We ran DFT-HSE06 on SrBa4Te5 (Fmmm) and found that its calculated widest band gap in the vicinity of the Fermi level is 2.320 eV and its calculated energy of the lowest unoccupied state relative to the highest occupied state is 2.320 eV.
When InAl3Ba6O12 (Amm2) is calculated with MACE-MPA-0 (machine-learned potential), the E_form is -2.71 eV/atom.
We ran DFT-r2SCAN on a (100) surface slab of Cu2YbSi2 (t ≈ 8 Å, outermost Cu atoms replaced with Ag) and found that its work function φ is 4.34 eV.
We ran DFT-r2SCAN on the (10-10) facet of Rh4TiMg3 (R-3m) (6.3 Å thin film) and found that its average nearest-neighbor distance is 2.537 Å, its film thickness t from the outermost nuclear positions is 5.506 Å and its shortest nearest-neighbor distance is 2.308 Å.
We ran DFT-PBEsol on Rh4P4Se3S (R3) and found that its E_form is -0.72 eV/atom.
We ran DFT-r2SCAN on the (010) facet of InGeTe3 (P21/m) (6.4 Å thin film) and found that its work function φ is 5.40 eV.
When an ultrathin sheet of PtSn2Se6 (P-31m) (layer number N = 1) is calculated with DFT-HSE06, the IP is 6.57 eV.
We ran LAK on a substitutional manganese impurity at the nickel site (4-fold site) in trinickel tetrasulfide (I41/amd) (substitution level 1/12) and found that its density of states within about 0.4 eV of the Fermi energy is 0.525 states/eV per atom.
We ran DFT-PBEsol on the (10-10) facet of Bi2AuRb2Cs3 (R-3m) (9.1 Å thin film) and found that its γ_surf is 0.30 J/m².
We ran DFT (LDA) on CsNa2F3 (Immm) (remark: doubtful) and found that its hole effective mass (harmonic mean over directions) is 2.476 m0.
We ran HISS+SOC on the (001) facet of PdPb2Cl6 (P21/c) (16.1 Å thin film) and found that its calculated lowest direct bandgap is 3.633 eV.
When the (101) surface of ReCr2O6 (P42/mnm) (8.0 Å film) is calculated with vdW-DF-C09, the net magnetic moment μ is 0.78 μB/atom.
We ran DFT-PBEsol on Al2Ga2Co3 (R-3m) (remark: without LO-TO splitting) and found that its ω_max(Γ) is 368 cm^-1.
We ran DFT-PBEsol on a neutral gallium vacancy in rhombohedral lanthanum gallate (R-3c) (30-atom supercell) and found that its calculated widest band gap in the vicinity of the Fermi level is 3.814 eV and its calculated energy of the lowest unoccupied state relative to the highest occupied state is 0.000 eV. When undoped LaGaO3 (orthorhombic perovskite, Pnma) is measured, the band gap is 4.4 eV.
We ran DFT (LDA) on a sheet of PbI2 (P3m1) (4 layers) and found that its calculated energy gap is 2.12 eV. In experiments on PbI2 (R-3m), the band gap is 2.98 eV (film, 1 layer, scanning tunnelling spectroscopy).
When cobalt diselenide (C2/m) is calculated with DFT-HSE06, the density of states within about 0.2 eV of the Fermi energy is 0.180 states/eV per atom.
When a sheet of MnS6F2 (C2/m) (2 layers) is calculated with rVV10 (remark: not the ground state), the IP is 5.24 eV.
We ran DFT-PBEsol on the (001) facet of Al6CuRh5 (Immm) (12.8 Å thin film) and found that its γ_surf is 1.79 J/m².
We ran DFT-HSE06 on the (100) facet of Sn2InMg7 (I4/mmm) (7.2 Å thin film) and found that its calculated energy gap is 0.00 eV.
When the (110) facet of PdNb (P4/mmm) (11.8 Å thin film) is calculated with BLYP, the density of states within about 0.2 eV of the Fermi energy is 0.912 states/eV per atom.
We ran DFT-HSE06 on the (11-20) facet of NiAs-type magnesium selenide (P63/mmc) (11.5 Å thin film) and found that its γ_surf is 0.59 J/m².
We ran EV93 on the (010) surface of Ag2SiTe3 (P21/c) (7.3 Å film) and found that its electron affinity (EA) is 4.14 eV.
We ran DFT-r2SCAN on the (11-20) surface of RhPtCu2 (R3m) (4.0 Å film) and found that its average nearest-neighbor distance is 2.482 Å, its film thickness t from the outermost nuclear positions is 2.651 Å and its shortest nearest-neighbor distance is 2.388 Å.
We ran MACE-MPA-0 (machine-learned potential) on Mn2PAs (Pmn21) and found that its E_form is -0.48 eV/atom.
When Ti2Co3Cu3 (Fmmm) is calculated with DFT-r2SCAN, the E_form is -0.09 eV/atom.
We ran vdW-DF2 on the (11-20) facet of Sc2SiSe (R-3m) (3.8 Å thin film) (remark: doubtful: it includes the strain energy of another functional's geometry) and found that its γ_surf is 0.98 J/m².
When Cr2MnGeSe6 (R3) is calculated with optB88-vdW, the density of states within about 0.4 eV of the Fermi energy is 0.381 states/eV per atom, the degree of spin polarisation around E_F is 47.14 % and the largest on-site spin moment is 3.512 μB.
When Al substituting for Mo in scheelite-type SrMoO4 (I41/a) (1 in 4) is calculated with DFT-r2SCAN, the substitution energy E_sub is 5.33 eV.
When the (110) surface of AuAlS2 (P2/c) (6.3 Å film) is calculated with r2SCAN+D4, the electron affinity (EA) is 4.11 eV.
We ran r2SCAN+rVV10 on Ni4SrO8 (R-3m) and found that its largest on-site spin moment is 1.686 μB.
When a substitutional molybdenum impurity at the niobium site in PdFe2Nb8Sb4 (C2) (substitution level 1/16) is calculated with DFT-PBEsol, the substitution energy E_sub is 0.61 eV.
When a neutral zinc-on-indium antisite defect (2-fold site) in In5ZnRh2 (P42/m) (32-atom supercell, referenced to the pure elements) is calculated with DFT-PBEsol, the formation energy E_f is 0.13 eV.